LiGaSi [F-43m] / GGA-PBEsol / Hill-averaged shear modulus GH 51.13 GPa / Hill-averaged Young's modulus 120.8 GPa / elastic modulus C11 121.5 GPa / elastic modulus C12 34.09 GPa / elastic modulus C44 56.77 GPa / νH 0.181
CaCu5-type LaCu5 / DFT-LDA / near-Fermi-level density of states (DOS, window half-width ≈ 0.2 eV) 0.667 states/eV per atom
B2 RuAl [Pm-3m, cubic], +0.8% [110] uniaxial strain / GGA-PBEsol / near-Fermi-level density of states (DOS, window half-width ≈ 0.2 eV) 0.775 states/eV per atom / mean Fermi speed 5.666 10⁵ m/s / orientationally averaged unscreened plasma frequency 7.881 eV / ρ × λ (directional average) 5.500 10⁻¹⁶ Ω m² / strain energy Es 0.822 meV/atom / uniaxial stress (tension positive) 2.437 GPa
Ba2CuO2Br [R-3m, rhombohedral] / PET-OMAD-S (machine-learned potential) / elastic modulus C44 10.72 GPa / νH 0.364 / longitudinal acoustic velocity (polycrystalline average) 3.525 km s⁻¹ / polycrystalline shear wave velocity 1.632 km s⁻¹ / ΘD (elastic) 185.9 K
Li3Bi [Fm-3m, cubic], constrained to the Li3Sb lattice / GGA-PBEsol / calculated band gap 0.4 eV [experimental value: unstrained Li3Bi (Fm-3m): band gap = 0.7 eV (thermal gap)]
rutile GeO2, biaxial ε∥ = -3.6%, (001) plane / HSE / calculated minimum direct energy gap 4.024 eV [experimental value: unstrained GeO2 (rutile, P42/mnm): band gap = 4.68 eV (10 K, optical absorption)]
antifluorite Li2S [Fm-3m, cubic] / GGA-PBEsol / lowest optical-branch frequency at the BZ center (negative for an imaginary mode) 338.0 cm^-1 / average lattice thermal conductivity at 300 K 13.43 W/m·K / isotropic average of the lattice thermal conductivity tensor at 300 K in the absence of isotopic disorder 14.00 W/m·K
RbBiS2 [R-3m, rhombohedral] / GGA-PBEsol / electron band mass 0.23 m₀
hcp Ag [P63/mmc, hexagonal] / CHGNet 0.3.0 (machine-learned potential) (remark: without LO-TO splitting) / highest phonon wavenumber at q = 0 (without LO–TO splitting) 122 cm^-1
MgCNi3 [Pm-3m], +2% biaxial strain in the (001) plane / GGA-PBEsol / near-Fermi-level density of states (DOS, window half-width ≈ 0.2 eV) 0.869 states/eV per atom / orientationally averaged unscreened plasma frequency 3.266 eV / in-plane Drude plasma frequency 3.275 eV / intraband plasma frequency ωp (E ∥ c) 3.247 eV / ρ × λ (directional average) 11.44 10⁻¹⁶ Ω m² / bulk resistivity × MFP, basal plane 11.29 10⁻¹⁶ Ω m² [experimental value: unstrained MgCNi3 (Pm-3m): plasma energy = 2.11 eV (polycrystal, 300 K, Drude-Lorentz fit to infrared conductivity)]
MgZn2O3 [I-4m2, tetragonal], biaxial ε∥ = +2%, (100) plane / rigid-ion Morse (force field) / strain energy Es 6.358 meV/atom / ⟨σ∥⟩ (tension positive) 4.357 GPa
CsNbF6 [R-3, rhombohedral] / PW91 / average volume per atom 19 Å^3/atom [experimental value: volume = 18.22 Å³/atom (diffraction)]